DFT results

crystal	symmetry	system	lab value	theory	remark	result
Ga₂Se₂Te	R3̄m	-	Ga2Se2Te (I41md): volume 28.26 Å³/atom (diffraction)	PBE+D3(BJ)	-	volume 23.1 Å³ per atom
Mg₅ZnO₆ (magnesium zinc oxide)	Cmmm	-	-	DFT (PBEsol)	-	calculated bandgap 2.59 eV
ordered ZnS₀.₅Se₀.₅	R3m	-	-	DFT (PBEsol)	-	lowest zone-centre optic mode frequency (negative when imaginary) 60.71 cm-1; ε∞ (isotropic average) 6.745; orientationally averaged refractive index in the long-wavelength limit 2.597
In₅AlN₄P₂	Cm	-	-	DFT (PBE)	-	volume 17.9 Å³ per atom
epsilon-InSe	-	(0001) plane strained biaxially by -1%	unstrained InSe (P-6m2): highest zone-centre phonon 226 cm⁻¹ (Raman scattering)	PET-OMAD-S+D3(BJ) (machine-learned potential)	without LO-TO splitting	highest Γ-point phonon frequency 234 cm-1
Ag₂TiWO₆ (silver titanium tungsten oxide)	R3	-	-	PET-OMAD-S (machine-learned potential)	-	G_Hill 31.22 GPa; E_VRH 87.40 GPa; C11 218.8 GPa; C12 127.5 GPa; C13 103.1 GPa; C33 207.1 GPa
1T-SnSe₂	-	(0001) plane strained biaxially by -1.2%	-	PBE+D3(BJ)	-	lowest zone-centre optic mode frequency (negative when imaginary) 123.0 cm-1
Sc₂Ir₅CoB₂ (scandium iridium cobalt boride)	P4/mbm	-	a = 9.303, c = 3.031 Å (Ti3Co5B2 type, 298 K)	DFT (PBE)	-	unit-cell parameter a 9.394 Å; lattice parameter c 3.036 Å